DFT results

Formula & Space group & Case & Method & Remark & Result & measured \\
\hline
AlGa2 & Fm-3m & - & WC & doubtful & D(E) averaged from about 0.2 eV below to about 0.2 eV above E$_F$ 0.424 states/eV per atom; average v$_F$ 12.29 10⁵ m/s & - \\
hexagonal close-packed Ti & - & -0.8% biaxial strain in the (0001) plane & DFT-PBE & - & D(E) averaged from about 0.2 eV below to about 0.2 eV above E$_F$ 1.097 states/eV per atom; average v$_F$ 2.541 10⁵ m/s; direction-averaged Drude plasma frequency 3.779 eV; free-carrier plasma energy in the ab plane 3.702 eV; c-axis Drude plasma frequency 3.928 eV; ρ × λ (directional average) 11.79 10⁻¹⁶ Ω m² & unstrained Ti (P63/mmc): plasma energy = 2.52 eV (Drude fit by eye to infrared optical constants) \\